DFT results

Formula	Symmetry	Case	Functional	Remark	Result	experimental value
CaAl2La	Fm-3m	-	DFT (LDA)	-	elastic constant C44 56.13 GPa; Poisson's ratio (Hill average) 0.230; longitudinal speed of sound in a polycrystal 4.938 km/s; transverse speed of sound in a polycrystal 2.925 km/s; elastic Debye temperature 330.7 K	-
Au	Fm-3m	+3% uniaxial strain along [110], other dimensions held	DFT-PBEsol	-	density of states within about 0.2 eV of the Fermi level 0.290 states/eV per atom; mean Fermi velocity 13.23 10⁵ m/s; Drude plasma energy (mean over directions) 8.802 eV; resistivity times mean free path, ρλ (mean over directions) 8.535 10⁻¹⁶ Ω m²; uniaxial stress, positive in tension 5.681 GPa	unstrained Au (Fm-3m): plasma energy = 9 eV (approximate, Drude plasma energy)
Hf5GeN8	R-3m	-	SevenNet-0 (machine-learned potential)	-	shear modulus (Hill average) 74.85 GPa; Young's modulus (Hill average) 200.3 GPa; highest zone-centre vibration of the computed cell 745.9 cm⁻¹; energy of mixing from Ge3N4 and Hf3N4 in the Fd-3m structure 61.03 meV/atom; Poisson's ratio (Hill average) 0.338; longitudinal speed of sound in a polycrystal 5.540 km/s	-
ZrTiNbAu	P4mm	-	r2SCAN+SOC	-	density of states within about 0.2 eV of the Fermi level 1.002 states/eV per atom	-
Pb4SnSe2Te3	R3m	-3% biaxial strain in the (0001) plane	TM	-	calculated band gap 0.00 eV	-
LiGeP	R3m	-	PET-OMAD-S (machine-learned potential)	-	elastic constant C44 21.79 GPa; Poisson's ratio (Hill average) 0.226; longitudinal speed of sound in a polycrystal 4.979 km/s; transverse speed of sound in a polycrystal 2.962 km/s; elastic Debye temperature 372.6 K	-
V2GaC	R3m	-	vdW-DF2	-	density of states within about 0.2 eV of the Fermi level 0.625 states/eV per atom; mean Fermi velocity 2.771 10⁵ m/s	-
SrAg2SiS4	I222	-	PET-MAD-S 1.6+D3(BJ) (machine-learned potential)	-	lowest optical phonon at the zone centre (negative if imaginary) 51.37 cm⁻¹	-
Ca2RhPdGa	Imm2	-	HISS	-	density of states within about 0.2 eV of the Fermi level 0.319 states/eV per atom	-
ZnAlPS	R3m	-	DFT-r2SCAN	-	volume 20.0 Å³ per atom	-
PbSi4C4Sn	P3m1	on the lattice of GeSi4C4Sn	DFT-PBEsol	-	lowest optical phonon at the zone centre (negative if imaginary) -39.90 cm⁻¹	-
GaGeIO6	P312	-	sX-LDA	-	calculated smallest direct gap 2.223 eV	-
AlPt2In	Cmcm	on the lattice of MgPt2In	mBEEF	-	density of states within about 0.2 eV of the Fermi level 0.367 states/eV per atom	-
wurtzite-derived Zn2SbN3	-	-	M08-HX	-	calculated smallest direct gap 4.549 eV	Zn2SbN3 (alloy, P63mc): band gap = 1.55 eV (film, 4.25 K, near-band-edge photoluminescence)
Mg2GeSiP4	I-4	-	evGW@r2SCAN	-	calculated smallest direct gap 2.369 eV	-
Li5CuO2Te	P4/mmm	-	DFT-PBEsol	-	static dielectric constant 11.2	-
Zn3In	P63/mmc	-	DFT (LDA)	-	density of states within about 0.2 eV of the Fermi level 0.333 states/eV per atom	-
CoPd3Si8	Cmmm	-	PET-OMat-S (machine-learned potential)	-	volume 15.3 Å³ per atom	-
Ti3TaIn2	P-3m1	-	DFT-HSE06	-	calculated band gap 0.00 eV	-
LuCuSi	P63/mmc	-	PET-OMAD-S (machine-learned potential)	-	formation energy -0.63 eV per atom	-
CsNa2Au3Bi2	R-3m	-	AM05	-	volume 28.9 Å³ per atom	-
Sn4Ge7Si	P3m1	-	DFT-PBEsol	-	volume 26.3 Å³ per atom	-
high-pressure orthorhombic FeP4	-	-	DFT-r2SCAN	-	formation energy -0.33 eV per atom	-
GeSb2Se2Te2	R-3m	+2% biaxial strain in the (10-10) plane	DFT-r2SCAN	without LO-TO splitting	highest zone-center phonon 174 cm⁻¹	-